{"formula": "Ba2CaIn2O6", "sg": "I4/mmm", "xc": "DFT-r2SCAN", "occupation n_2p per O atom": 5.2, "band center ε_2p − E_VBM of occupied O states [eV]": -1.79}
{"formula": "InFe4Ti5", "sg": "P4/mmm, tetragonal", "xc": "DFT-r2SCAN", "small-sphere absorption in water over the 400–700 nm range [μm²/μm³]": 12, "small-sphere absorption in water over the 700–1350 nm range [μm²/μm³]": 5.3}
{"formula": "Bi4Zn2Sr3", "sg": "C2/m, monoclinic", "xc": "r2SCAN+rVV10", "mean Sr Bader volume [Å³]": 20.8, "mean Zn Bader volume [Å³]": 20.1, "mean Bi Bader volume [Å³]": 44.6}
{"formula": "K2Au2P2Se6", "sg": "C2/m", "measured": "band gap = 1.93 eV (powder, 295 K, diffuse reflectance absorption edge)", "xc": "r2SCAN+rVV10", "calculated minimum vertical band gap in the presence of SOC [eV]": 1.34}